PtPd2In (No. 123) by PET-OMAD-S (machine-learned potential) => mean atomic volume 15.7 A^3/atom
TiNbRu4Al2 (No. 123) by GAM => mean atomic volume 14.3 A^3/atom
B31 nickel monosilicide, -2% strain applied along the [001] axis by BEEF-vdW => mean atomic volume 12.2 A^3/atom; vs measured: unstrained NiSi (Pnma): volume 12.09 Å³/atom (diffraction)
CsKTa2O6 (No. 225) by rMS-RPBEl => mean atomic volume 13.6 A^3/atom
HfSnS2Se2 (Cm), -3% uniaxial strain along [001] by HSE06+D3(BJ) => mean atomic volume 22.8 A^3/atom
YGe2 (No. 191) by PET-OMat-S (machine-learned potential) => mean atomic volume 21.9 A^3/atom
PbGe3O8 (No. 148) by PBEsol => mean atomic volume 9.7 A^3/atom
Sr3NF3 (No. 11) by PBEsol+D3 => mean atomic volume 18.0 A^3/atom